Simulation summary

Calculations on InNaK₂Sb₂ in #64 with hybrid DFT (HSE06) yield a theoretical band-gap energy of 1.27 eV. Calculations on HoCrO4 in I4122 with r²SCAN+U yield a volume of 12.9 Å³ per atom. When HoCrO4 (I41/amd) is measured, the volume is 13.21 Å³/atom (diffraction). With DFT (r2SCAN), we obtain for Tl₃Cs₂Sb in #15 an absolute value of eQV_zz/h at the antimony nucleus of 211 MHz and a highest zero-field quadrupole resonance frequency of the Sb nuclei of 57.6 MHz. With DFT (r2SCAN), we obtain for BiGa₃In in #12 an imaginary dielectric function ε2 (interband only) at 0.5 eV of 218, an imaginary dielectric function ε2 (interband only) at 0.75 eV of 146, an imaginary dielectric function ε2 (interband only) at 1 eV of 92, an imaginary dielectric function ε2 (interband only) at 1.25 eV of 64, an imaginary dielectric function ε2 (interband only) at 1.5 eV of 46 and an imaginary dielectric function ε2 (interband only) at 2 eV of 25. Calculations on AlMg₄B₁₀ in #191 with DFT (r2SCAN) yield a mean Bader effective charge QB of Mg of 1.67 e, a mean Bader effective charge QB of Al of 2.37 e and a mean Bader effective charge QB of B of -0.91 e. Calculations on AlFeNa₂O₄ in #10 with r²SCAN+U yield an electron effective mass along the b axis of 0.80 mₑ. Calculations on Y4ScRu5 in P4/mmm with DFT (r2SCAN) yield an optical reflectivity R at 450 nm of 35 %, an optical reflectivity R at 550 nm of 43 %, an optical reflectivity R at 633 nm of 44 % and an optical reflectivity R at 650 nm of 44 %. With DFT (r2SCAN), we obtain for TiRhLi₄O₆ in #5 an effective mass of electrons of 14.00 mₑ. With DFT (r2SCAN), we obtain for PdCo in #123 a Vzz(Co) of -5.00 ×10²¹ V/m², a quadrupole asymmetry parameter for cobalt of 0.00, an absolute value of eQV_zz/h at the cobalt nucleus of 50.8 MHz, a highest zero-field quadrupole resonance frequency of the Co nuclei of 10.9 MHz, a Vzz(Pd) of 1.88 ×10²¹ V/m² and a quadrupole asymmetry parameter for palladium of 0.00. Calculations on K4MgW3O12 in P-1 with DFT (r2SCAN) yield a C24 of 6.4 GPa, a C25 of -0.3 GPa, a C26 of 8.5 GPa, a C34 of 0.3 GPa, a C35 of 5.9 GPa and a C36 of 3.1 GPa. With r²SCAN+U, we obtain for Ni₂Tl₂KF₇ in #139 a separation of the two highest valence bands in the VBM spin channel of 0.00 eV. Calculations on Ta₃Ba₂KO₁₀ in #123 with DFT (r2SCAN) yield an energy spacing of the two uppermost valence bands of 0.00 eV.